Computed values

- TaNi3Cu3Ga (space group #47): AM05 mean atomic volume 12.0 Å3/atom
- diamond cubic Si (space group #227): PBE+SOC mean atomic volume 20.7 Å3/atom; vs experimental value: volume = 20.02 Å³/atom (300 K, diffraction)
- CuAg7O4 (space group R-3m): r2SCAN mean atomic volume 17.1 Å3/atom
- zincblende GaBi, at 2 GPa: LDA mean atomic volume 30.1 Å3/atom
- Ge6SSe3Te2 (space group #12): LDA mean atomic volume 22.1 Å3/atom
- TaNbCo4 (space group #166): PBEsol mean atomic volume 12.2 Å3/atom
- In2AlAsSb2 (space group #44): r2SCAN mean atomic volume 30.7 Å3/atom
- La2MnAlO6 (space group P4/mmm), at 8 GPa: PBE mean atomic volume 11.0 Å3/atom
- InGaAsSb (space group Pmm2): BLYP mean atomic volume 32.1 Å3/atom
- GeO2 (space group #141): PBEsol+U mean atomic volume 10.5 Å3/atom; vs experimental value: GeO2 (P42/mnm): volume = 9.23 Å³/atom (diffraction)
- GeSi3 (space group P3m1), -0.8% uniaxial strain along [0001]: PBE mean atomic volume 21.1 Å3/atom
- Y2Se2Te (space group #119): PBE mean atomic volume 34.4 Å3/atom
- Ag3Sn (space group #221): optB88-vdW mean atomic volume 19.6 Å3/atom; vs experimental value: Ag3Sn (Pmmn): volume = 18.49 Å³/atom (diffraction)
- Zr4Al2CN (space group #164), -1.5% uniaxial strain along [11-20]: PBEsol mean atomic volume 16.4 Å3/atom
- Ti3V3C2N4 (space group #12), +2.4% biaxial strain in the (001) plane: r2SCAN mean atomic volume 9.6 Å3/atom
- TiSiO4 (space group #65): PBEsol mean atomic volume 9.1 Å3/atom
- rocksalt HfN (space group #225): vdW-DF-cx mean atomic volume 11.5 Å3/atom; vs experimental value: volume = 11.53 Å³/atom (diffraction)
- LaTiNO2 (space group #24): PBEsol mean atomic volume 12.1 Å3/atom
- ZrTiSi2 (space group #47): PBEsol mean atomic volume 15.8 Å3/atom
- CSi2N4 (space group #11), -1% uniaxial strain along [010]: MACE-MPA-0 (machine-learned potential) mean atomic volume 9.1 Å3/atom
- HfGeSi2O8 (space group #12): SevenNet-0 (machine-learned potential) mean atomic volume 9.5 Å3/atom
- In6P5As (space group #21), +1.2% biaxial strain in the (001) plane: PBEsol mean atomic volume 26.1 Å3/atom
- Ag2PdAl (space group #156), at 2.5 GPa: PBEsol mean atomic volume 15.5 Å3/atom
- HfZr2Ti2N5 (space group #166): PET-MAD-S 1.6 (machine-learned potential) mean atomic volume 11.0 Å3/atom
- MnFe4Ni11 (space group Cm), +2.4% biaxial strain in the (010) plane: MACE-MPA-0 (machine-learned potential) mean atomic volume 11.5 Å3/atom
- PdNiSi (space group #156), +1.5% uniaxial strain along [1-100]: r2SCAN (remark: doubtful: it relaxed to a cell whose proportions differ from the given one's by over 8%) mean atomic volume 13.2 Å3/atom
- β-GaS (space group #194): PBE+D3 mean atomic volume 22.2 Å3/atom; vs experimental value: volume = 21.57 Å³/atom (diffraction)
- SiGe (space group #51), -0.5% biaxial strain in the (001) plane: PBE mean atomic volume 21.8 Å3/atom
- TiMoN2 (space group P-6m2), at 9 GPa: r2SCAN mean atomic volume 9.6 Å3/atom
- InMo (space group #221): MACE-MPA-0 (machine-learned potential) mean atomic volume 18.7 Å3/atom
- HfSiO4 (space group #4): MACE-MPA-0 (machine-learned potential) mean atomic volume 23.4 Å3/atom; vs experimental value: HfSiO4 (I41/amd): volume = 10.73 Å³/atom (diffraction)
- AgCuNiSn (space group #216), +1% biaxial strain in the (001) plane: PBE mean atomic volume 15.4 Å3/atom